DFT results

At the rev-vdW-DF2 level, ZrSe2 (P21/c) shows a computed band gap of 0.3 eV. Experiment gives ZrSe2 (1T, P-3m1) a band gap of 1.2 eV. According to MEAM (force field), the (110) fcc Rh surface (film thickness 13.4 Å) has a surface energy of 2.9 J/m². At the revPBE level, the (001) surface of rutile MoO2 (P42/mnm) (5.4 Å film) (remark: doubtful: it includes the strain energy of another functional's geometry) shows a surface energy of 0.9 J/m². At the MACE-MPA-0 (machine-learned potential) level, ScInO3 (P-3m1) shows a shear modulus (Hill average) of 28.41 GPa, a Young's modulus (Hill average) of 79.26 GPa, an elastic constant C11 of 247.1 GPa, an elastic constant C12 of 145.1 GPa, an elastic constant C13 of 94.73 GPa and an elastic constant C33 of 112.3 GPa. According to PBEsol, the neutral point defect V_As in Cs2NaAsO4 (P21/m) (periodic cell with 32 atoms) has a net spin moment of the cell of 5 μB and a largest spin moment on one atom of 1.209 μB. At the LDA level, InGa5Se6 (Cm) shows a mean electron mass of 0.09 electron masses. At the vdW-DF level, the point defect Bi_Hf in Ti2HfCN2 (P-3m1) (1-in-4 replacement) shows a density of states within about 0.4 eV of the Fermi level of 0.294 states/eV per atom. At the PET-OMat-S (machine-learned potential) level, Sc2InAlN4 (C2/m) shows a volume of 11 Å³ per atom. At the PET-OMat-S (machine-learned potential) level, the (001) Ta2NbC3 surface (Immm) (film thickness 14.2 Å) shows a surface energy of 2.9 J/m². At the PBEsol level, a sheet of Ga4TeSeS2 shows an ionization potential of 5.8 eV. According to PBEsol, the point defect As_S in MgIn2S4 (I41/amd) (1-in-16 replacement) has a lattice constant a of 7.592 Å, a lattice constant c of 10.91 Å, a mean distance from the doped site to its 4 nearest neighbours of 2.669 Å and a change in volume per atom of 1.076 %. At the LDA level, CoTe2 (P-3m1) (remark: doubtful: it includes the strain energy of another functional's geometry) shows an energy of formation of -0.2 eV per atom. When CoTe2 (Pnnm) is measured, the formation enthalpy is -19.5 kcal/mol (measured at 603-723 K, corrected to 298 K with estimated heat capacity change, emf cell). At the PBEsol level, Se substituting for N (next to 2 Nb and 4 Ti) in Ti5NbC3N3 (Cm) (11.1% Se) shows a density of states within about 0.4 eV of the Fermi level of 0.348 states/eV per atom. According to PBE, Si-III has a lattice constant a of 6.660 Å, a density of 2.526 g/cm³, a mean distance to the nearest neighbour of 2.338 Å and a shortest distance between two atoms other than H of 2.338 Å. Experiment gives Si (Ia-3) a = 6.636 Å (powder) and a density of 2.559 g/cm³ (Si-III (gamma), cubic, metastable, after pressure release). At the PET-OMat-S (machine-learned potential) level, SnGeSi (P3m1) shows an energy of formation of 0.1 eV per atom. At the PET-OMat-S (machine-learned potential) level, La2SbBi (R-3m) shows a volume of 36 Å³ per atom.